Computed values

cadmoselite (CdSe), (10-10) face, 11.2 Å thick film | DFT (PBE) | E_vac − E_VBM: 5.64 eV [experiment: CdSe (wurtzite, P63mc): ionisation energy 6.5 eV]
PtAu (P-6m2, #187), (11-20) face, 8.3 Å thick film | DFT (r2SCAN) | mean nearest-neighbour (NN) spacing: 2.672 Å | geometric slab thickness excluding atomic radii: 7.178 Å | shortest nearest-neighbor distance: 2.584 Å
ZrN (P63/mmc, #194), (10-10) face, 5.5 Å thick film | WC | workfunction: 2.72 eV [experiment: ZrN (Fm-3m): work function 3.9 eV]
FeB (Cmcm, #63), (001) face, 4.4 Å thick film | DFT (r2SCAN) | net magnetization: 0.95 Bohr magnetons per atom
Cs2MnH6 (Fm-3m) | revPBE | me*: 3.19 m_0
MnP-type CrAs, (010) face, 7.2 Å thick film | DFT (PBEsol) | density of states N(E) averaged over approximately EF ± 0.4 eV: 0.673 states/eV per atom | spin polarization P close to the Fermi level: 42.72 % | largest local magnetic moment (spin contribution): 2.752 Bohr magnetons
SiS2 (P42/nmc, #137), ultrathin sheet, 2-layer stack | PBE+D3(BJ) (remark: doubtful) | hole conductivity effective mass (directional harmonic mean): 0.619 m_0
Bi3SbTe6 (Cm, #8), ultrathin sheet, 2-layer stack | PBEsol+D3 | calculated Eg: 0.61 eV
ordered Sn0.0625Si0.4375Ge0.5 (F-43m, #216) | DFT (r2SCAN) | calculated Eg: 0.66 eV
half-Heusler ScNiSb (F-43m, #216), (110) face, 14.9 Å thick film | DFT (r2SCAN) | E_vac − E_VBM: 3.90 eV
MnFeSb (P-62m, #189) | DFT (PBEsol) | mean atomic volume: 15.0 Å³/atom
Si3H, Sb_Si (site 2 of 3) in a sheet, 1 out of 24 | DFT (PBEsol) (remark: doubtful) | workfunction: 3.52 eV
ordered AlP0.5As0.5 (R3m, #160), (11-20) face, 9.9 Å thick film | DFT-LDA | E_vac − E_VBM: 5.66 eV
K2S (Fm-3m, #225), As_S, 1 out of 8 | PBEsol+D3(BJ) | net μ_spin per cell: 1 Bohr magnetons | largest local magnetic moment (spin contribution): 0.871 Bohr magnetons
Fe3Ni4 (R-3m, #166), Ga_Fe (site 2 of 2), 16.7% Ga substitution | DFT (r2SCAN) | density of states N(E) averaged over approximately EF ± 0.4 eV: 0.826 states/eV per atom | spin polarization P close to the Fermi level: -63.06 % | net μ_spin per cell: 19.03 Bohr magnetons | largest local magnetic moment (spin contribution): 2.882 Bohr magnetons
C16 Zr2Ni, Au_Ni, 1 out of 8 | DFT (PBE) | ΔE_sub: -0.10 eV
Sr3CaAl6O13 (R3m, #160) | PBE0@PBE | calculated Eg: 5.83 eV
ZnPb (Pm-3m, #221), (110) face, 12.9 Å thick film | DFT (r2SCAN) (remark: doubtful: it includes the strain energy of another functional's geometry) | surface energy γ: 0.40 J m⁻²
WMoS4 (P-6m2), neutral Mo interstitial, 24-atom cell, from the pure elements | DFT (PBEsol) (remark: doubtful: it includes the strain energy of another functional's geometry) | formation energy E_f: 2.53 eV
Ga2AlAsSb2 (Imm2, #44) | DFT (PBE) | cell length a: 4.290 Å | unit-cell parameter b: 4.300 Å | c lattice constant: 18.11 Å
rhombohedral K2Sn2O3 (R-3m) | MACE-MPA-0 (machine-learned potential) | mean atomic volume: 23.0 Å³/atom [experiment: volume 21.28 Å³/atom (diffraction)]
Y2AlSi2 (Immm, #71), (100) face, 8.1 Å thick film | DFT (PBEsol) (remark: doubtful) | density of states N(E) averaged over approximately EF ± 0.2 eV: 0.644 states/eV per atom
Cu6Zn (C2/m, #12), (100) face, 15.4 Å thick film | DFT (PBEsol) (remark: doubtful) | density of states N(E) averaged over approximately EF ± 0.2 eV: 0.305 states/eV per atom
ordered In0.5Ga0.5Sb (P3m1, #156), Zn_In, 1 out of 9 | r2SCAN+rVV10 | ΔE_sub: 0.29 eV
Fe3PtPdNi (Amm2), (010) surface, 5.5 Å film | DFT (PBEsol) | surface energy γ: 2.46 J m⁻²
Sb2Te3 (Pnma), sheet, 3 layers | PBE+D3(BJ) | calculated Eg: 0.25 eV [experiment: Sb2Te3 (phase not stated): band gap 0.3 eV (approximate value, p-type)]
In2Ga2P3As (R3m), (11-20) surface, 8.2 Å film | hybrid DFT (HSE06) | calculated lowest direct band-gap energy E_dir: 2.027 eV
RuCuAl4 (P4/mmm, #123) | DFT (r2SCAN) | density of states N(E) averaged over approximately EF ± 0.4 eV: 0.351 states/eV per atom
Sc4AlGaN6 (C2/m, #12), (010) face, 13.8 Å thick film | r2SCAN+D3(BJ) | surface energy γ: 3.18 J m⁻²
Cd3SSe2 (P3m1, #156) | HSE06@PBE | calculated largest spacing between adjacent energy levels near the Fermi level: 1.490 eV | calculated gap between the highest occupied and lowest unoccupied levels: 1.490 eV
BaHgO2 (R-3m), (11-20) surface, 4.2 Å film | SevenNet-l3i5 (machine-learned potential) | surface energy γ: 0.29 J m⁻²
ordered W0.25Mo0.75O3 (Pm, #6) | rVV10 | E_form: -2.13 eV per atom